Calculations on N10 Sc1 Ti9 in P-1, no. 2 with r2SCAN yield a volume of 10 Å³/atom.
With r2SCAN+rVV10, we obtain for Rb4Hf3S14 in C2/c a volume of 26 Å³/atom. When Rb4Hf3S14 (C2/c) is measured, the volume is 26.11 Å³/atom (153 K, diffraction).
Calculations on scandium monotelluride (ScTe) in Fm-3m, no. 225 with r2SCAN+rVV10 yield a volume of 25 Å³/atom. In the lab, ScTe (P63/mmc) shows a volume of 24.71 Å³/atom (293 K, diffraction).
Calculations on La3Al11 in Immm with r2SCAN yield a volume of 21 Å³/atom.
With r2SCAN+U, we obtain for BiCu3Co4O12 in Im-3 a volume of 9 Å³/atom.
With r2SCAN, we obtain for CuPdF4 in P21/c a volume of 13 Å³/atom.
Calculations on La2 O1 Sc2 in P-3m1, no. 164 with r2SCAN yield a volume of 23 Å³/atom.
With r2SCAN, we obtain for Ge1 Ni1 Ta1 in Pnma, no. 62 a volume of 14 Å³/atom.
Calculations on Cd1 Mg1 Se2 in Pna2_1, no. 33 with r2SCAN yield a volume of 27 Å³/atom.
With r2SCAN, we obtain for germanium diselenide (GeSe2) in Pa-3, no. 205 a volume of 22 Å³/atom.
With r2SCAN, we obtain for Pt1 Y2 in Pnma, no. 62 a volume of 25 Å³/atom.
With r2SCAN, we obtain for LiMgH3 in R3c a volume of 9 Å³/atom.